Simulation summary

Ca2O6ScTa (R-3) by r2SCAN+D3(BJ)-ATM (remark: without LO-TO splitting) => highest Γ-point phonon frequency 840 1/cm
HfIrRhSc (F-43m) by r²SCAN => atomic volume 17 A^3/atom
Pd3Sn (Pmmn) by vdW-DF2 => atomic volume 18 A^3/atom; vs experiment: Pd3Sn (Pm-3m): volume 15.61 Å³/atom (diffraction)
zinc-blende GaN (F-43m), -3% biaxial strain in the (110) plane by PBEsol => atomic volume 11 A^3/atom; vs experiment: unstrained GaN (P63mc): volume 11.52 Å³/atom (diffraction)
Ba2AlTaO6 (Fm-3m) by HSE06 => calculated energy gap 4.8 eV
CNTaTi (P-6m2) by PBEsol (remark: without LO-TO splitting) => highest Γ-point phonon frequency 680 1/cm
GaLiPbZn2 (I-4m2), at the lattice parameters of LiZn2GaAl by r²SCAN => electronic DOS in a window of about ±0.2 eV centered on the Fermi energy 0.171 states/eV per atom
BaCu2Mg2 (I4/mmm), -1.5% [001] uniaxial strain by HSE06 => atomic volume 24 A^3/atom
MgS (P6_3mc), at p = 10 GPa by r²SCAN (remark: without LO-TO splitting) => highest Γ-point phonon frequency 490 1/cm; vs experiment: MgS (Fm-3m) at ambient pressure: highest zone-centre phonon 240 cm⁻¹ (infrared spectroscopy)
chalcopyrite CuAlSe2 (I-42d), +1.5% uniaxial strain along [110] by HSE06 => lattice constant a 5.680 Å, lattice constant c 10.95 Å, ρ 4.674 g/cm³, avg. NN distance rNN 2.414 Å, min. Se–1NN distance 2.402 Å, longest Se–neighbour distance in the first coordination sphere 2.461 Å; vs experiment: unstrained CuAlSe2 (chalcopyrite, I-42d): a = 5.617, c = 10.92 Å (298 K), density 4.7 g/cm³
γ-TiCu (P4/nmm) by TM => electronic DOS in a window of about ±0.2 eV centered on the Fermi energy 0.617 states/eV per atom, average Fermi velocity 3.799 10⁵ m/s
Ce2Co3FeP4 (C222) by MACE-MPA-0 (machine-learned potential) => ΔEf -1.0 eV atom⁻¹
Au3Zn (I4/mmm) by PET-OMAD-S (machine-learned potential) => ΔEf -0.1 eV atom⁻¹
InLaPdPt (R3m) by PBEsol => stiffness matrix element C13 63.04 GPa, stiffness matrix element C33 103.5 GPa, stiffness matrix element C44 31.17 GPa, polarization-averaged intraband plasma energy 5.030 eV, intraband plasma energy for polarisation parallel to the basal plane 5.655 eV, unscreened plasma frequency along c 3.454 eV
AgCrHf (P4/nmm) by optB88-vdW => ΔEf 0.0 eV atom⁻¹
Al2NP (Pmc21), -1% biaxial strain in the (010) plane by r²SCAN => atomic volume 15 A^3/atom